Simulation summary

According to DFT-PBE, monoclinic Ni5Pt3Si8 [Cm] has a DOS within ~0.4 eV of EF of 0.308 states/eV per atom.

According to revPBE, orthorhombic AsGa3PSb [Imm2] has a mean atomic volume of 25.4 Å³ per atom.

According to optB86b-vdW, a two-dimensional crystal of BrCrO (in-plane strain: +3%, biaxial) has an electron affinity χ of 4.99 eV.

According to r2SCAN+rVV10, orthorhombic Ge3NiPd5 [Amm2] has a DOS within ~0.2 eV of EF of 0.233 states/eV per atom.

At the PET-OMat-S (machine-learned potential) level, tetragonal AgNi4Zn5 [P4/mmm] (+0.75% [110] uniaxial strain) shows a mean atomic volume of 12.9 Å³ per atom.

According to DFT-PBE, rhombohedral GaO3Sc [R3c] (+1.6% strain along the [11-20] axis, no transverse cell relaxation) has an average nearest-neighbor distance of 1.987 angstrom, a shortest O–X distance (X in the first shell) of 1.956 angstrom and a longest O–neighbour distance in the first coordination sphere of 2.197 angstrom.

According to HSE06@PBE, Ge3Si3N8 [P-6] has a calculated band gap of 4.79 eV.

At the DFT-PBE level, tetragonal C5Si4Sn [I-4] (remark: doubtful) shows an electron effective mass m* of 0.31 mₑ.

At the PET-OMAD-S (machine-learned potential) level, trigonal Cd4S3Se [P3m1] shows a heat of formation of -0.61 eV atom⁻¹.

As measured, unstrained CdS (β, zincblende, F-43m) has a band gap of 2.5 eV. At the GW (G0W0 from PBE) level, cubic CdS [F-43m] (under biaxial strain of -1.5% in the (110) plane) shows a calculated minimum direct band gap of 1.912 eV.

According to DFT-PBEsol, fluoroperovskite CaCsF3 (strained +2.25% in shear between [110] and [001]) (remark: without LO-TO splitting) has a highest-frequency Γ mode without LO–TO splitting of 369 cm-1.

According to HSEsol, a sheet of ScCl3 has a calculated minimum direct band gap of 5.483 eV.

According to PET-MAD-S 1.6 (machine-learned potential), tetragonal O6ReW [P4/mmm] has a mean atomic volume of 13.4 Å³ per atom.

Experiment gives BaS3Ti (P63/mmc) at ambient pressure a volume of 22.92 Å³/atom (diffraction). According to DFT-PBE, BaNiO3-type BaS3Ti (at p = 3 GPa) has a mean atomic volume of 21.9 Å³ per atom.

According to DFT-PBE, KLaSn2O6 [P4/mmm] (+1.5% biaxial strain in the (001) plane) has an elastic strain energy of 4.959 meV/atom and an average in-plane stress (tensile positive) of 3.976 GPa.

According to PBE+D3(BJ), hexagonal GaInTe2 [P-6m2] has a density of 5.617 g/cm^3, an average nearest-neighbor distance of 2.694 angstrom, a unit cell dimension a of 4.198 angstrom, a c-axis lattice parameter of 17.03 angstrom and an average distance from the Te site to its 3 nearest neighbors of 2.774 angstrom.